Calculated properties

- RuMg₂H₆ (Fm3̄m): DD-RSH-CAM (remark: doubtful: the step to a band edge, which was taken from another method's bands, may not hold here) calculated energy gap 5.3 eV
- TaGaO₄ (P2₁2₁2): evGW0@r2SCAN calculated energy gap 4.8 eV [experiment: TaGaO4 (P2/c): band gap 4.61 eV (powder, diffuse reflectance)]